Formula  Symmetry  System  experimental value  Theory  Remark  Result
RuFeAl2  P4/mmm  at 4 GPa  -  SevenNet-0 (machine-learned potential)  -  atomic volume 12.6 Å³ per atom
CoAg<sub>2</sub>Al<sub>3</sub>  P3m1  FM ordering  -  GGA-PBEsol  -  net magnetic moment μ 0.17 μB/atom
GaAl<sub>2</sub>SbAs<sub>2</sub>  P3m1  -  -  GGA-PBE  -  E<sub>form</sub> -0.30 eV atom⁻¹
zinc-blende ZnS  F-43m  -  volume = 19.84 Å³/atom (diffraction)  PET-OMat-S (machine-learned potential)  -  atomic volume 20.2 Å³ per atom
ScNi<sub>6</sub>C<sub>2</sub>Te<sub>2</sub>  Pm  +2.4% biaxial strain in (100), no Poisson relaxation  -  GGA-PBEsol  -  average distance from each atom to its closest neighbor 2.021 angstrom; d<sub>min</sub>(C–first shell) 1.806 angstrom; longest C bond length in the first coordination shell 2.016 angstrom
Ti<sub>8</sub>Si<sub>5</sub>Ge<sub>3</sub>  Pm  ε<sub>biax</sub> = +1% in the (001) plane  -  MACE-MPA-0 (machine-learned potential)  -  E<sub>strained</sub> − E<sub>unstrained</sub> 0.723 meV atom⁻¹; mean in-plane stress σ<sub>∥</sub> (positive = tensile) 0.762 GPa
PdNi<sub>3</sub>Ge<sub>2</sub>Si<sub>2</sub>  Pm  -  -  MACE-MPA-0 (machine-learned potential)  without LO-TO splitting  highest Γ-point phonon frequency 370 cm^-1
Zn<sub>2</sub>SSe  R-3m  same cell size and shape as Sn<sub>2</sub>SSe  -  PBE+SOC  doubtful  density of states N(E) averaged over approximately E<sub>F</sub> ± 0.2 eV 0.319 states/eV per atom
tetragonal silicon disulfide  -  -  -  GGA-PBEsol  -  lowest zone-center optical phonon frequency (negative if imaginary) 115.6 cm^-1; orientationally averaged electronic relative permittivity ε<sub>r</sub>,∞ 5.490; mean long-wavelength refractive index 2.343; linear birefringence (e-ray index minus o-ray index) 0.028
half-Heusler DyPtBi  -  -  -  GGA-PBE  -  maximum site-projected spin moment 4.666 μB
bcc cesium  -  -  shear modulus = 0.65 GPa (bcc), Young's modulus = 1.7 GPa (bcc, 298 K), C11 = 2.5 GPa (bcc, 298 K), C12 = 2.06 GPa (cubic, single crystal, 78 K)  GGA-PBEsol  -  density of states N(E) averaged over approximately E<sub>F</sub> ± 0.2 eV 1.277 states/eV per atom; avg. Fermi velocity v<sub>F</sub> 5.303 10⁵ m/s; G<sub>VRH</sub> 0.70 GPa; E<sub>VRH</sub> 1.90 GPa; elastic stiffness constant C<sub>11</sub> 2.38 GPa; elastic stiffness constant C<sub>12</sub> 1.96 GPa
MoSSe  -  freestanding sheet, biaxially strained in plane by +2%  -  GGA-PBEsol  -  E<sub>strained</sub> − E<sub>unstrained</sub> 10.78 meV atom⁻¹; avg. in-plane σ<sub>2D</sub> (tension > 0) 2.931 N/m
SnPtSe<sub>4</sub>  P-3m1  -  -  LDA+SOC  -  density of states N(E) averaged over approximately E<sub>F</sub> ± 0.2 eV 0.220 states/eV per atom
B1 sodium iodide  -  -  -  r²SCAN  -  directionally averaged hole effective mass (harmonic mean) 0.829 m_e
Hf<sub>4</sub>AlGeC<sub>2</sub>  P-6m2  -  -  AM05  -  E<sub>form</sub> -0.81 eV atom⁻¹
WSeTe  P3m1  at 2 GPa  -  PBE+D3(BJ)  -  unit-cell edge length a 3.340 angstrom; cell length c 6.589 angstrom; ρ 10.19 g/cm³; average distance from each atom to its closest neighbor 2.601 angstrom
WMoO<sub>6</sub>  Pm  +3% biaxial strain in (001), no Poisson relaxation  -  rVV10  -  average distance from each atom to its closest neighbor 1.799 angstrom; d<sub>min</sub>(O–first shell) 1.687 angstrom; longest O bond length in the first coordination shell 2.015 angstrom
HfZr<sub>3</sub>S<sub>8</sub>  P-4m2  at 6 GPa  -  PET-MAD-S 1.6 (machine-learned potential)  -  atomic volume 19.8 Å³ per atom
HfSiO<sub>4</sub> (hafnium silicate)  I-4m2  +1.5% biaxial strain in (001), no Poisson relaxation  unstrained HfSiO4 (I41/amd): static permittivity = 9.71 (powder, LCR meter at 1 MHz)  LDA  -  low-frequency dielectric constant 22.6
Rh2O3(II)-type gallium(III) oxide  -  -  Ga2O3 (C2/m): volume = 10.44 Å³/atom (273 K, diffraction)  GGA-PBE  -  atomic volume 9.8 Å³ per atom
ScAuAl  F-43m  -  -  r²SCAN  -  density of states N(E) averaged over approximately E<sub>F</sub> ± 0.2 eV 1.144 states/eV per atom; avg. Fermi velocity v<sub>F</sub> 2.524 10⁵ m/s
LuAlO<sub>3</sub> (LuAP)  P6<sub>3</sub>/mmc  -  -  PET-OMat-S (machine-learned potential)  -  atomic volume 11.4 Å³ per atom
wurtzite aluminum nitride  -  ε<sub>biax</sub> = -1.6% in the (10-10) plane  unstrained AlN (wurtzite, P63mc): static permittivity = 8.5 (300 K)  r2SCAN+D3(BJ)  -  low-frequency dielectric constant 7.9
In<sub>2</sub>Ga<sub>3</sub>AlN<sub>6</sub>  Cm  ε<sub>biax</sub> = -0.75% in the (100) plane  -  MACE-MPA-0 (machine-learned potential)  -  E<sub>strained</sub> − E<sub>unstrained</sub> 1.550 meV atom⁻¹; mean in-plane stress σ<sub>∥</sub> (positive = tensile) -2.620 GPa